First-principles data

Task: estimate the DFT (PBEsol) result for CaZrPbO5 (P-1, no. 2).
Answer: atomic volume 14 Å³/atom

Task: estimate the hybrid DFT (HSE06) result for HfZr2Rh6Ga3 (Immm, no. 71) (2.5 GPa).
Answer: atomic volume 15 Å³/atom

Q: What does DFT (PBEsol) give for TiPdAl (P63/mmc, no. 194) (-1% (0001) biaxial strain)?
A: The atomic volume is 15 Å³/atom.

Task: estimate the HISS+SOC result for GaAlPSb (Pmc21, no. 26).
Answer: atomic volume 24 Å³/atom

Task: estimate the DFT (PBEsol) result for Mn4Co3Ni (P4/mmm, no. 123).
Answer: atomic volume 11 Å³/atom

Q: What does optB88-vdW give for Zr2AlSb3 (P-4m2, no. 115)?
A: The atomic volume is 23 Å³/atom.

Task: estimate the DFT (PBEsol) result for LaPd4In2 (I4/mmm, no. 139).
Answer: atomic volume 19 Å³/atom

Q: What does MS-PBEl give for Nb4Cu3 (P6/mmm)?
A: The atomic volume is 15 Å³/atom.

Q: What does rev-vdW-DF2 give for beta-SrCN2 (R-3m) (at 4 GPa)?
A: The atomic volume is 16 Å³/atom.
As measured, SrCN2 (R-3m) at ambient pressure has a volume of 17.12 Å³/atom (293 K, diffraction).

Q: What does DFT (PBEsol) give for Li2GaBSe4 (I-4, no. 82)?
A: The atomic volume is 20 Å³/atom.

Task: estimate the MACE-MPA-0 (machine-learned potential) result for ZrNbSiC (P63mc).
Answer: atomic volume 15 Å³/atom

Task: estimate the SCAN+rVV10 result for MgLu3O (Pm-3m, no. 221) (+2% (111) biaxial strain).
Answer: atomic volume 21 Å³/atom

Task: estimate the DFT (PBEsol) result for Cd2InGa3O8 (R-3m, no. 166).
Answer: atomic volume 12 Å³/atom

Q: What does TM give for NaAgSe (Cmme, no. 67) (remark: doubtful: it relaxed to a cell whose proportions differ from the given one's by over 8%)?
A: The atomic volume is 26 Å³/atom.

Q: What does DFT (r2SCAN) give for Al4P3As (Amm2, no. 38) (-3% (010) biaxial strain)?
A: The atomic volume is 20 Å³/atom.

Q: What does DFT (r2SCAN) give for ScTiAu2 (P4/mmm, no. 123)?
A: The atomic volume is 18 Å³/atom.

Task: estimate the DFT (LDA) result for Ga2SbN2As (P3m1, no. 156).
Answer: atomic volume 17 Å³/atom

Task: estimate the MACE-MPA-0 (machine-learned potential) result for MgCu2SiSTe3 (Cm, no. 8).
Answer: atomic volume 26 Å³/atom

Task: estimate the r2SCAN+SOC result for Rb2AuI (Cmcm).
Answer: atomic volume 43 Å³/atom

Q: What does DFT (r2SCAN) give for LaAu4Zn (F-43m, no. 216)?
A: The atomic volume is 21 Å³/atom.

Task: estimate the DFT (r2SCAN) result for GaAl3N2As2 (P3m1, no. 156).
Answer: atomic volume 16 Å³/atom

Task: estimate the WC result for rock-salt PbTe (Fm-3m).
Answer: atomic volume 34 Å³/atom
Experimentally, it has a volume of 33.73 Å³/atom (diffraction).

Q: What does rVV10 give for Sr2SnI6 (C2/m, no. 12) (+3% (001) biaxial strain)?
A: The atomic volume is 46 Å³/atom.

Task: estimate the DFT (PBEsol) result for MgRh3B (P63/mmc).
Answer: atomic volume 13 Å³/atom